DFT results

Within GGA-PBEsol, Ni4ZnAl3 (space group P4/mmm) is found to have an electronic density of states near the Fermi level (within about 0.2 eV) of 0.470 states/eV per atom.

ordered Sn0.75Si0.25O2 (space group Cmmm) (biaxially strained by +2% in the (100) plane) was studied in GLLB-SC, where its calculated minimum vertical band gap equals 2.718 eV.

Pb2SO5 (space group C2/m) (-1% uniaxial strain along [010]) was studied in MACE-MPA-0 (machine-learned potential), where its total energy per atom referenced to zero strain equals 0.276 meV/atom and its σ (uniaxial, tension positive) equals -0.530 GPa.

Within GGA-PBEsol, Ag5PS4Cl2 (space group Amm2) is found to have an effective mass of electrons of 0.22 m₀.

Within HSEsol, Zr11VO24 (space group Pmm2) (+3% biaxial strain in the (001) plane) is found to have a largest atomic spin magnetic moment of 0.775 μB.

When Ta2O5 (phase not stated) is measured, the static permittivity is 25 (298 K, approximate). Within GGA-PBEsol, tantalum pentoxide (space group Cmmm) is found to have a static dielectric constant κ of 113.

Within r²SCAN, ordered Hf0.5Ti0.5MoC2 (space group C2/m) (-2% uniaxial deformation along [010]) is found to have a cell length a of 10.45 angstrom, a lattice constant b of 3.032 angstrom, a unit cell dimension c of 5.461 angstrom, a density of 9.083 g/cm^3, a mean NN distance of 2.149 angstrom and a d_min(C–first shell) of 2.118 angstrom.

Within PBE0@PBE, SnGeO2 (space group P4/nmm) (+3% uniaxial strain along [110]) is found to have a calculated minimum vertical band gap of 3.239 eV.

A sheet of manganese(II) iodide was studied in GGA-PBE, where its lowest ω_opt(Γ) (< 0 if imaginary) equals 56.32 cm^-1.

germanium dioxide (space group P6422) was studied in GGA-PBEsol, where its effective mass of electrons equals 0.38 m₀.

Experimentally, unstrained CuInSSe (I-42d) has a band gap of 1.25 eV (powder, diffuse reflectance). Within HSEsol, CuInSSe (space group Pmm2) (-0.75% uniaxial deformation along [100]) is found to have a calculated minimum vertical band gap of 0.851 eV.

Within r²SCAN, aluminum nitride (space group Fm-3m) (biaxially strained by -4.5% in the (110) plane, cell otherwise fixed) is found to have a mean NN distance of 1.931 angstrom, a d_min(N–first shell) of 1.931 angstrom and a longest N bond length in the first coordination shell of 1.978 angstrom.

Within r²SCAN, Cu4MgGa (space group P-6m2) (at 10 GPa) is found to have an electronic density of states near the Fermi level (within about 0.2 eV) of 0.204 states/eV per atom.

Cs2RbAgF6 (space group Fm-3m) was studied in WC, where its enthalpy of formation equals -2.1 eV/atom.

Within PBE+D3, a sheet of Sb2SSeI2 (-1.5% biaxial strain in its plane) (remark: doubtful) is found to have a directional harmonic mean hole mass ⟨1/mh*⟩⁻¹ of 2.018 m₀.

Within rSCAN, a sheet of iron thiogallate (+2.25% in-plane biaxial strain) is found to have an ionization potential of 4.6 eV.

Within PET-OMat-S (machine-learned potential), TiPt2PdSi4 (space group Pm) (remark: without LO-TO splitting) is found to have a highest-frequency Γ mode without LO–TO splitting of 383 cm^-1.

Within r²SCAN, HfCo6Ge3Si3 (space group P-6m2) is found to have an enthalpy of formation of -0.4 eV/atom.

cubic perovskite AgMgF3 was studied in WC, where its G_Hill equals 39.78 GPa, its modulus of elasticity (Hill average) equals 103.7 GPa, its single-crystal elastic constant C11 equals 161.5 GPa, its single-crystal elastic constant C12 equals 50.83 GPa and its single-crystal elastic constant C44 equals 31.82 GPa.

HfTaN2 (space group P-6m2) (uniaxially strained by +1.5% along [0001], zero transverse strain) was studied in PET-OMAD-S (machine-learned potential) (remark: without LO-TO splitting), where its highest-frequency Γ mode without LO–TO splitting equals 626 cm^-1.

HfTi2NbN4 (space group P4mm) (biaxially strained by -1.5% in the (100) plane) was studied in GGA-PBEsol, where its calculated electronic band gap equals 0.0 eV.

FeNi (space group Pm-3m) was studied in GGA-PBE (remark: without LO-TO splitting), where its highest-frequency Γ mode without LO–TO splitting equals 203 cm^-1.

In experiments on InAs (F-43m), the bulk modulus is 57.9 GPa (from measured elastic constants). Within GFN1-xTB (tight binding), indium arsenide is found to have a bulk modulus K of 52 GPa.

Within PET-OMAD-S (machine-learned potential), GaSbTe3 (space group Cc) is found to have an atomic volume of 32 Å³/atom.